{"formula": "freestanding HfO₂ membrane with (111) faces and 5 cation layers, derived from the polar oIII polymorph (Pca2_1)", "case": "polar c direction, ε∥ = -3% (biaxial), each 42 Å² cell carrying 1 extra OH⁻ on its positive surface and 1 extra H⁺ on its negative surface", "xc": "r²SCAN+rVV10", "remark": "not checked against measurements", "change from the bulk in the spacing between cation layers 1 and 2 (counted from the polarization's positive face) [%]": 0.1, "change from the bulk in the spacing between cation layers 2 and 3 (counted from the polarization's positive face) [%]": -0.3, "change from the bulk in the spacing between cation layers 3 and 4 (counted from the polarization's positive face) [%]": 0.2, "change from the bulk in the spacing between cation layers 4 and 5 (counted from the polarization's positive face) [%]": -0.2}
{"formula": "aqueous cleavage of the Ga-N bond of [Ga(OH)3-NH2]⁻ (a cluster model of GaN in an alkali) by acid hydrolysis with H3O⁺", "case": "hydrolytic pathway, 1 M etchant, 3 added explicit waters", "xc": "PBE0-D3(BJ)/SMD//B3LYP-D4", "remark": "this method missed its lab check; the metal has fewer neighbors than in many solids, so may react far more easily than its film; the metal may hold too few waters; ωB97M-V's barriers on metals are below measured ones", "Gibbs energy barrier at 25 °C (largest rise from the reactants or any minimum reached first) [kJ/mol]": 41.8, "log10 of the Eyring rate per bond in s⁻¹ (25 °C, 1 mol/L of etchant)": 5.5}
{"formula": "Ru/1H-MoSe₂ monolayer with one upper-face Se monovacancy (one Ru atom, no substrate)", "xc": "rev-vdW-DF2 on r²SCAN+rVV10 geometries", "remark": "not checked against measurements; from below, a trap on the path costs more to leave; assumes that the spin changes freely", "barrier to pass through the sheet from where it lands (from above) [eV]": 2.61, "barrier to pass through the sheet from where it lands (from below) [eV]": 0.35}
{"formula": "ionizing electron–IrCl₃(OH) collision producing IrCl₃ + OH⁺ + 2e in the gas phase", "xc": "B2GP-PLYP-D3(BJ)//ωB97X-D3(BJ)", "remark": "not checked against measurements", "thermochemical threshold energy at 0 K [eV]": 15.46}
{"formula": "amorphous In-Ga-Zn oxide (In:Ga:Zn = 1:4:1)", "case": "O atom (bonded to 3 Ga and 1 Zn; 3.84 Å from the defect) at an O vacancy (charge +2; the missing O was bonded to 1 In and 2 Ga; nearest metals Ga at 2.1 Å, Ga at 2.3 Å, Ga at 2.5 Å, In at 2.9 Å and Ga at 2.9 Å)", "xc": "HSE06 on r²SCAN geometries", "remark": "such values missed their lab check; a learned potential made the glass", "quadrupole coupling C_Q of ¹⁷O [MHz]": 3.09}
{"formula": "gaseous [(TaCl5)2]⁺", "case": "doublet, cation of: tantalum pentachloride dimer", "xc": "ωB97X-D3(BJ)", "zero-point energy [eV]": 0.410}
{"formula": "C", "sg": "Fd-3m", "case": "interstitial W, with the pure elements as reservoirs", "xc": "rev-vdW-DF2 with HSE06 band edges", "remark": "a lower state may be missing; not converged with the cell's size; not checked against measurements", "formation energy with Fermi level in mid gap [eV]": 20.41, "most stable charge with Fermi level in mid gap [e]": 0.00}
{"formula": "α-cristobalite SiO₂(101) with 4.9 Q³ silanols/nm²", "case": "C atom (in CF2O; bonded to 2 F and O, and to O of the surface) of reacted COF2 (turned into CHF2O2 (with OH from the slab, on Si)), at a coverage of 0.61/nm²", "xc": "HSE06 ΔSCF on r²SCAN+rVV10 geometries", "remark": "its lab check passed, but had no case like this; other products may be lower", "core-level C 1s binding energy (from the vacuum level of the adsorbate-free surface, calibrated to one measured line) [eV]": 298.82}
{"formula": "NH₂NH adsorbed on F-precovered Mo(110) with 7.1 F atoms per nm²", "case": "lateral cell area: 1.12 nm²", "xc": "rev-vdW-DF2", "remark": "the layer rearranges into a higher form than its reference, and a lower one may exist", "shortest bond from adsorbate N to surface Mo [Å]": 2.16, "N-H bond length within the adsorbate [Å]": 1.03, "N-N bond length within the adsorbate [Å]": 1.45}
{"formula": "InGaZnO₄ (amorphous)", "case": "O atom (neighbours Ga at 1.81 Å (which has 4 O), Ga at 1.94 Å (5 O), In at 2.07 Å (5 O)), pristine, quenched model 6", "xc": "HSE06 ΔSCF on r²SCAN geometries", "remark": "not checked against measurements; a learned potential made the glass", "core-level O 1s binding-energy shift (relative to its element's mean in the defect-free film) [eV]": 0.34}
{"formula": "clean Si(001)-2×1, with one P atom just under the site", "case": "reaction AsH3(g) → AsH2* + H* (dissociative adsorption) at the two atoms of one dimer (bare Si and bare Si), 2.36 nm² cell", "xc": "transition-state theory on RPBE//r²SCAN+rVV10", "remark": "r2SCAN+rVV10 missed its lab check on barriers; a lower path may exist; the adsorbed state is at another site", "log10 of the rate constant of crossing the barrier in s⁻¹ (from the adsorbed state, 400 °C)": 8.3, "log10 of the rate constant of crossing the barrier in s⁻¹ (from the adsorbed state, 600 °C)": 9.2, "log10 of the rate constant of crossing the barrier in s⁻¹ (from the adsorbed state, 800 °C)": 9.7, "log10 of the rate constant of crossing the barrier in s⁻¹ (from the adsorbed state, 1000 °C)": 10.1}
{"formula": "an isolated pair of neutral Pd atoms", "case": "lowest electronic state found, head-on collision, by centre-of-mass energy", "xc": "scalar-relativistic r²SCAN", "remark": "not checked against measurements", "distance of closest approach (at 1 eV) [Å]": 1.932, "distance of closest approach (at 3 eV) [Å]": 1.827, "distance of closest approach (at 10 eV) [Å]": 1.642, "distance of closest approach (at 30 eV) [Å]": 1.430, "distance of closest approach (at 100 eV) [Å]": 1.168, "distance of closest approach (at 300 eV) [Å]": 0.926}
{"formula": "uncovered (0001) face of ruthenium", "case": "N atom (bonded to 2 C and Si, and to Ru of the surface; one of 3 alike) of intact adsorbed SiH(NMe2)3, at a coverage of 0.99/nm²", "xc": "r²SCAN ΔSCF on r²SCAN+rVV10 geometries", "remark": "not checked against measurements; at best metastable, as a reacted form is lower", "core-level N 1s binding-energy shift (relative to N bonded to 2 C and Si in gaseous SiH(NMe2)3, after adding the adsorbate-free surface's work function) [eV]": 0.98, "initial-state part of the N 1s shift (relative to N bonded to 2 C and Si in gaseous SiH(NMe2)3, after adding the adsorbate-free surface's work function) [eV]": 3.58, "final-state (screening) part of the N 1s shift (relative to N bonded to 2 C and Si in gaseous SiH(NMe2)3, after adding the adsorbate-free surface's work function) [eV]": -2.60}
{"formula": "NiSi", "sg": "Pnma", "case": "axes b < a < c", "xc": "r2SCAN", "lattice constant a [Å]": 5.113, "lattice constant b [Å]": 3.343, "lattice constant c [Å]": 5.570, "lab value": "a = 5.15, b = 3.35, c = 5.6 Å (powder, X-ray diffraction, on the paper's own axes)"}
{"formula": "F_O in amorphous Ga-Zn oxide (Ga:Zn = 1:5)", "case": "site-averaged", "xc": "HSE06", "remark": "a learned potential made the glass; not checked against measurements; some of its traps are shallow in r2SCAN, and may ionise in a larger cell", "transition level below conduction band (+1/-1) [eV]": -0.36}
{"formula": "Co(0001) with adsorbed SO₂ and no other surface species or termination layer", "case": "intact molecule, surface coverage 1.19 nm^-2", "xc": "r²SCAN+rVV10", "net Bader charge on the adsorbate [e]": -0.93, "work function change on adsorption [eV]": -0.07, "magnitude of the adsorbate's Hirshfeld spin moment [μB]": 0.08}